{"compound": "CaSF", "space_group": "C2/m", "method": "SOGGA", "average volume per atom [Å^3/atom]": 17.2}
{"compound": "β-NbNO", "method": "MACE-MPA-0 (machine-learned potential)", "average volume per atom [Å^3/atom]": 11.1, "observed": "volume = 10.65 Å³/atom (diffraction)"}
{"compound": "Al₂BP₃", "space_group": "Imm2", "system": "+2.25% (001) biaxial strain", "method": "SOGGA11", "average volume per atom [Å^3/atom]": 17.5}
{"compound": "Hg₃BeS₄", "space_group": "P4̄3m", "method": "HSE06", "average volume per atom [Å^3/atom]": 22.4}
{"compound": "V₂TaN₃", "space_group": "P6₃mc", "method": "MACE-MPA-0 (machine-learned potential)", "remark": "doubtful: it relaxed to a cell whose proportions differ from the given one's by over 8%", "average volume per atom [Å^3/atom]": 11.2}
{"compound": "InSbO₄", "space_group": "Cmcm", "method": "r2SCAN", "average volume per atom [Å^3/atom]": 14.5}
{"compound": "2H-NbSe₂", "system": "+3% (0001) biaxial strain", "method": "r2SCAN+rVV10", "average volume per atom [Å^3/atom]": 23.7, "observed": "unstrained NbSe2 (P63/mmc): volume = 21.44 Å³/atom (diffraction)"}
{"compound": "SnPbSeTe", "space_group": "C2/m", "method": "HSE06", "average volume per atom [Å^3/atom]": 30.7}
{"compound": "Hf3Ge3N8", "space_group": "R-3m", "system": "+3% biaxial strain in the (11-20) plane", "method": "r2SCAN", "average volume per atom [Å^3/atom]": 12.1}
{"compound": "Cd₅BeS₄Se₂", "space_group": "Cm", "method": "r2SCAN", "average volume per atom [Å^3/atom]": 24.4}
{"compound": "SnPb₂S₃", "space_group": "Immm", "method": "HSE06", "average volume per atom [Å^3/atom]": 25.9}
{"compound": "NaSe", "space_group": "P63/mmc", "method": "SOGGA11-X", "average volume per atom [Å^3/atom]": 26.1}
{"compound": "Zr₂Te", "space_group": "P3̄m1", "method": "LDA", "average volume per atom [Å^3/atom]": 23.2}
{"compound": "Fe₃Ni", "space_group": "Pmmm", "method": "EAM (force field)", "remark": "doubtful: it relaxed to a cell whose proportions differ from the given one's by over 8%", "average volume per atom [Å^3/atom]": 11.5}
{"compound": "AgAcOSe", "space_group": "P4/nmm", "method": "r2SCAN+D3(BJ)", "average volume per atom [Å^3/atom]": 21.0}
{"compound": "CuLu₃O₆", "space_group": "P1̄", "system": "uniaxial strain ε = +3% along [100]", "method": "PBEsol", "average volume per atom [Å^3/atom]": 12.2}
{"compound": "AlInSbBi", "space_group": "Pmm2", "system": "-0.8% (010) biaxial strain", "method": "PBEsol", "average volume per atom [Å^3/atom]": 32.9}
{"compound": "Cu₃Ni₃Ru₃NbTa₂", "space_group": "P1̄", "method": "HSE06", "average volume per atom [Å^3/atom]": 13.2}
{"compound": "MoW₄C₄", "space_group": "I4/m", "method": "PBEsol", "average volume per atom [Å^3/atom]": 10.9}
{"compound": "Ag3In3TeSe5", "space_group": "Cm", "method": "HSE06", "average volume per atom [Å^3/atom]": 23.6}
{"compound": "AgCu2GaO4", "space_group": "I-42m", "method": "MS1", "average volume per atom [Å^3/atom]": 11.8}
{"compound": "Ba2In2O5", "space_group": "P4/mmm", "method": "SCAN+rVV10", "average volume per atom [Å^3/atom]": 16.3, "observed": "Ba2In2O5 (Ima2): volume = 16.97 Å³/atom (diffraction)"}
{"compound": "TaGe₂", "space_group": "Fddd", "method": "r2SCAN", "average volume per atom [Å^3/atom]": 16.2, "observed": "TaGe2 (P6222): volume = 15.79 Å³/atom (diffraction)"}
{"compound": "CdPd₅As", "space_group": "P4/mmm", "method": "PBEsol", "average volume per atom [Å^3/atom]": 15.8}